Calculated properties

[r2SCAN+D3(BJ)] Ag2CdHgAs2S6 (P1, No. 1) (remark: doubtful: it includes the strain energy of another functional's geometry): energy of mixing from AgHgAsS3 and AgCdAsS3 in the Cc structure = 0.457 meV/atom
[HSE06] aluminum gallium nitride Al3GaN4 (P3m1, No. 156), Ga-site Si (site 1 of 2), with 25% silicon (remark: doubtful): net spin moment of the cell = 0.494 μB, largest spin moment on one atom = 0.122 μB
[RPBE] Si3GeSn2 (Imm2, No. 44) (remark: doubtful: it includes the strain energy of another functional's geometry): formation energy = 0.15 eV per atom
[r2SCAN] magnesium cadmium mercury sulfide MgCdHg3S5 (Imm2, No. 44), (1 0 0) face, film 8.3 angstroms in thickness: surface energy = 0.35 J/m²
[PW91] fluorite-type LuH2 (Fm-3m), N substituting for H, 1 in 16 (remark: doubtful): density of states within about 0.4 eV of the Fermi level = 0.172 states/eV per atom
[LDA] Cd2STe(11-20) surface (R3m, No. 160), film 6.7 angstroms in thickness: electron affinity = 4.13 eV
[PW91] Fe3C, (100) film, about 8 Å thick: magnetic moment = 1.50 μB per atom
[rSCAN] NbSTe (R3m, No. 160), 2D form, 3-layer-thick film (remark: doubtful): work function = 5.07 eV
[PBEsol] Y4P2Se3 (P-43m, No. 215) (remark: doubtful: it includes the strain energy of another functional's geometry): formation energy = -1.17 eV per atom
[PBE] lanthanum gallium arsenide La6GaAs (P4/mmm, No. 123): volume = 29.5 Å³ per atom
[r2SCAN] CdHgTe2 (Pmc21), (110) surface, 8.0 Å film: mean distance to the nearest neighbour = 2.770 Å, distance between the film's outermost nuclei = 5.896 Å, shortest distance between two atoms = 2.720 Å
[PBEsol] Ni-Cu compound Ni2Cu3 (C2/m, No. 12): density of states within about 0.2 eV of the Fermi level = 0.784 states/eV per atom, spin polarisation near the Fermi level = -19.84 %, largest spin moment on one atom = 0.127 μB
[MACE-MPA-0 (machine-learned potential)] barium tantalum oxide Ba4Ta2O9 (P6_3/m, No. 176), neutral Ba vacancy defect (site 2 of 3), 30-atom cell, μ_i = μ_i(pure element): formation energy = 6.62 eV
[PBE+D3] gallium aluminum antimonide Ga2AlSb3 (P3m1, No. 156), neutral Ga antisite on the Sb site (site 1 of 6), 36-atom cell, μ_i = μ_i(pure element) (remark: doubtful: it includes the strain energy of another functional's geometry): formation energy = 0.92 eV
[PBEsol] Pr (praseodymium) (Fm-3m, No. 225): volume = 22.7 Å³ per atom; vs lab value: Pr (P63/mmc): volume = 34.51 Å³/atom (diffraction)
[r2SCAN] ruthenium iridium oxide RuIr3O8 (C2/m, No. 12), O-site N (site 3 of 3), with 12.5% nitrogen: density of states within about 0.4 eV of the Fermi level = 0.419 states/eV per atom